Calculated properties

Compound, Space group, Case, Method, Remark, Result, experiment
RbCdCl₂Br, "P4/mmm, tetragonal", "ε = +2% along [001], all other strain components zero", r²SCAN, doubtful, hole mass (harmonic mean over directions) 0.607 m_e, -
Zr₂Ta₂C₃, "C2/m, monoclinic", -, r²SCAN, -, density of states within about 0.2 eV of the Fermi level 0.298 states/eV per atom; shear modulus (Hill average) 136.3 GPa; Young's modulus (Hill average) 340.5 GPa; Poisson's ratio (Hill average) 0.249; longitudinal speed of sound in a polycrystal 6.323 km/s; transverse speed of sound in a polycrystal 3.654 km/s, -
Bi₆O₈S, "R3̄, rhombohedral", -, r²SCAN, -, formation energy -1.20 eV/atom, -
KHF2, P63/mmc, -, r²SCAN, -, formation energy -2.41 eV/atom, "KHF2 (α, I4/mcm): formation enthalpy -221.72 kcal/mol, or -2.4037 eV/atom (298 K)"
C18H16O4S2, P21/c, -, HSE06+D3, -, lattice constant a 12.04 Å; lattice constant b 8.773 Å; lattice constant c 7.756 Å; density 1.477 g/cm³; mean distance to the nearest neighbour 1.217 Å; β of the conventional cell 98.32 °, "a = 12.164, b = 8.759, c = 7.875 Å (single crystal, 293 K, single-crystal diffraction, on the paper's own axes)"
InGaCrAlO₆, "R3, rhombohedral", magnetic ordering: 120° spiral, r²SCAN, -, largest spin moment on one atom 2.396 μB; energy relative to the parallel start -0.582 meV per Cr atom, -
In₂Ga₂N₃As, "P3m1, trigonal", +1.6% uniaxial strain parallel to [0001], LDA, -, density of states within about 0.2 eV of the Fermi level 0.097 states/eV per atom, -
ordered AgGaSe₁.₇₅Te₀.₂₅, "P3m1, trigonal", cell parameters taken from In₄Ga₄Se₇Te, rev-vdW-DF2, -, theoretical band gap 0.00 eV, -